Computed values

Hg3Se2Te (space group P3m1) by Stillinger-Weber (force field) → atomic volume 29.9 A^3/atom
InMn (space group P6/mmm) by SevenNet-0 (machine-learned potential) → atomic volume 19.8 A^3/atom
Ga3InTe3S (space group P3m1) by HSE06+D3 → atomic volume 30.0 A^3/atom
PdCu (space group P3m1) by MACE-MPA-0 (machine-learned potential) → atomic volume 14.0 A^3/atom [expt.: PdCu (Pm-3m): volume = 13.34 Å³/atom (diffraction)]
RuTa3 (space group P4/mmm) by GGA-PBEsol → atomic volume 16.5 A^3/atom
AlPd2Zr (space group Immm) by PET-OMAD-S (machine-learned potential) → atomic volume 16.3 A^3/atom
Ga3Pd2Sc3Si (space group P-62m) by GGA-PBEsol → atomic volume 17.0 A^3/atom
BeO (beryllium oxide) (space group P63/m), at 6 GPa by Tersoff (force field) → atomic volume 9.0 A^3/atom [expt.: BeO (P63mc) at ambient pressure: volume = 6.90 Å³/atom (diffraction)]
LiNbO3-type magnesium metasilicate, at 6 GPa by revTPSS → atomic volume 8.3 A^3/atom [expt.: MgSiO3 (Pbca) at ambient pressure: volume = 10.41 Å³/atom (diffraction)]
Ga2AlP2As (space group I-4m2), at 4 GPa by GFN1-xTB (tight binding) → atomic volume 21.3 A^3/atom
Ca3Ta2O8 (space group R-3m) by GGA-PBEsol → atomic volume 14.3 A^3/atom
SiO2 (silica) (space group C2221), +3% uniaxial strain along [001] by optB88-vdW → atomic volume 14.7 A^3/atom [expt.: unstrained SiO2 (C2221): volume = 15.08 Å³/atom (diffraction)]
CoGe2 (cobalt digermanide) (space group Cmce), +3% biaxial strain in the (100) plane by r²SCAN → atomic volume 14.7 A^3/atom
MgFeNi2C (space group P4/mmm), -1.5% uniaxial strain along [100] by MACE-MPA-0 (machine-learned potential) → atomic volume 11.1 A^3/atom
ZrTaSnSe6 (space group P3m1) by LDA → atomic volume 22.8 A^3/atom
TaNb2N3 (space group P63/mmc) by SCAN → atomic volume 10.7 A^3/atom